mTASK gives triclinic MgZn3Si4As8 (P1) a calculated band gap of 2.16 eV. HSE06 hybrid DFT predicts that tetragonal MgHg4STe4 (I-4m2) (-1.5% (001) biaxial strain) has a calculated band gap of 0.47 eV. HSE06 hybrid DFT predicts that WMoCrC3 (P-6) has a calculated band gap of 0.00 eV. OFR2 gives rhombohedral CdSnAsSb (R3m) (+1.5% uniaxial deformation along [0001]) a calculated band gap of 0.00 eV. HSE06 hybrid DFT predicts that Hg3NI3 (Pm) has a calculated band gap of 0.73 eV. PBEsol+D3(BJ) predicts that tetragonal BeZn4STe4 (I-4) has a calculated band gap of 1.63 eV. r2SCAN+rVV10 predicts that monoclinic Bi2OS2 (C2/m) has a calculated band gap of 1.62 eV. As measured, Bi2OS2 (P4/nmm) has an optical gap of 0.99 eV (from a Tauc plot that assumes a direct transition, at an unstated temperature, by diffuse reflectance, on a powder). HSE06 hybrid DFT gives monoclinic lanthanum orthoantimonate (C2/c) (at the lattice parameters of LaBiO4) a calculated band gap of 3.80 eV.